First-principles data

crystal & space group & case & method & remark & volume [Å³/atom] & observed \\
\hline
Ni & - & AFM stacking of FM (111) layers & GGA-PBEsol & - & 10.3 & Ni (Fm-3m): volume 10.94 Å³/atom (293 K, diffraction) \\
ordered ZnS0.75Se0.25 & R-3m & pressure: 1.5 GPa & GGA-PBEsol & - & 16.4 & - \\
wurtzite SiC & - & input structure: wurtzite (B4) & PBE+D3(BJ) & - & 10.3 & volume 10.34 Å³/atom (diffraction) \\
In2AuPtGe2 & R-3m & - & GGA-PBE & - & 22.0 & - \\
LaPrV2O6 & P4/mmm & - & CHGNet 0.3.0 (machine-learned potential) & - & 12.3 & - \\
VTiZr2Si4 & Pmm2 & - & LDA & - & 15.6 & - \\
Ca2Rb3Cl7 & I4/mmm & -1% biaxial strain parallel to (110) & GGA-PBEsol & - & 31.1 & - \\
CsGaOSe & Pmm2 & at 0.5 GPa & LDA & - & 24.2 & - \\
Ti2CN & P4/mmm & [100] axis strained uniaxially by +1.6% & GFN1-xTB (tight binding) & - & 9.6 & - \\
TiNbPb2O6 & P4mm & - & MACE-MPA-0 (machine-learned potential) & - & 13.8 & - \\
Ta2O5 & Pbam & -1.2% biaxial strain parallel to (010) & MACE-MPA-0 (machine-learned potential) & doubtful: it relaxed to a cell whose proportions differ from the given one's by over 8% & 17.0 & unstrained Ta2O5 (Pmmm): volume 12.73 Å³/atom (diffraction) \\
GeSi2C2Sn & P3m1 & - & rev-vdW-DF2 & - & 15.5 & - \\
CrCu2Sr2O5 & Immm & - & PBE+U & - & 13.1 & - \\
CsRb4 & C2/m & - & r²SCAN & - & 99.7 & - \\
Zn2HfSnO6 & R3 & at 4 GPa & r²SCAN & - & 11.2 & - \\
SnTiSrBaO6 & I-4 & - & GGA-PBEsol & - & 12.9 & - \\
Cu3Rh & Cmme & - & vdW-DF & - & 13.5 & - \\
Sn2Cu3Ni3 & Pmm2 & [001] axis strained uniaxially by +3.6% & GGA-PBE & - & 13.8 & - \\
AuSbCl2I2 & P3m1 & pressure: 3 GPa & PBE+D3(BJ) & - & 26.9 & - \\
cubic perovskite TiEuO3 & - & +2.4% biaxial strain parallel to (110) & GGA-PBEsol & - & 12.0 & unstrained TiEuO3 (Pm-3m): volume 11.91 Å³/atom (diffraction) \\
Ni3PtGeSi3 & Pm & - & GGA-PBEsol & - & 13.0 & - \\
AgBr & F-43m & - & PBE+D3 & - & 29.9 & AgBr (Fm-3m): volume 24.04 Å³/atom (diffraction) \\
Ta2YLaO8 & C2 & - & r²SCAN & - & 13.0 & - \\
Ru2CoNiAl4 & Cmmm & - & MACE-MPA-0 (machine-learned potential) & - & 12.8 & - \\
HfSn2S3Se3 & P3m1 & - & rev-vdW-DF2 & - & 24.1 & - \\
NiIrSi4 & R-3m & - & MACE-MPA-0 (machine-learned potential) & - & 14.6 & - \\
InGaPSb & Pmm2 & - & GGA-PBEsol & - & 26.8 & - \\
ordered Sn0.125Si0.375Ge0.5 & P3m1 & +2.4% biaxial strain parallel to (0001) & GGA-PBE & - & 24.9 & - \\
half-Heusler BiCoZr & - & - & LDA & - & 18.8 & - \\
defect chalcopyrite CdAl2S4 & I-4 & +2% biaxial strain in the (110) plane & rev-vdW-DF2 & - & 23.1 & unstrained CdAl2S4 (I-4): volume 22.82 Å³/atom (diffraction) \\
MoWRe2Te8 & Pm & - & PBE+D3(BJ) & - & 24.3 & - \\
InGa & Pm-3m & - & GGA-PBE & - & 23.3 & - \\